Simulation summary

rock-salt CsI, biaxially strained by -3% in the (001) plane by MACE-MPA-0 (machine-learned potential) => ΔE vs. the undeformed cell 9.992 meV per atom, mean in-plane stress (negative in compression) -0.984 GPa
Li<sub>2</sub>NbBiO<sub>6</sub> (R-3), +3% strain along [0001], no Poisson relaxation by DFT-PBE => calculated min. direct gap 1.660 eV
Cu<sub>2</sub>SeBr<sub>2</sub> (Pmmm) by rev-vdW-DF2 => mean density of states in a window of roughly ±0.2 eV centred on E<sub>F</sub> 0.874 states/eV per atom
HfTiMo2C4 (C2/m) by PBE+rVV10L => mean density of states in a window of roughly ±0.2 eV centred on E<sub>F</sub> 0.332 states/eV per atom
A-Gd<sub>2</sub>O<sub>3</sub> by DFT-PBE => volume per atom 14.5 Å³ per atom [measured: Gd2O3 (Ia-3): volume 15.70 Å³/atom (diffraction)]
MnCu<sub>2</sub> (Pnma), uniaxial strain ∥ [100]: +4.5% by DFT-PBE => length of lattice vector a 5.458 Å, b 3.515 Å, lattice constant c 7.953 Å, mass density 7.923 g cm⁻³, ⟨d<sub>NN</sub>⟩ 2.548 Å, shortest Mn–neighbor distance in the first coordination shell 2.516 Å
Ti<sub>5</sub>C<sub>2</sub>N<sub>3</sub> (R-3m), -3% (0001) biaxial strain, out-of-plane dimension fixed by MACE-MPA-0 (machine-learned potential) => ΔE vs. the undeformed cell 41.12 meV per atom, mean in-plane stress (negative in compression) -24.12 GPa
Zr<sub>5</sub>HfCN<sub>5</sub> (P3m1), +3% strain along [1-100], no Poisson relaxation by DFT-PBEsol => ⟨d<sub>NN</sub>⟩ 2.287 Å, shortest Hf–neighbor distance in the first coordination shell 2.275 Å, longest center-to-vertex distance in the Hf coordination polyhedron 2.348 Å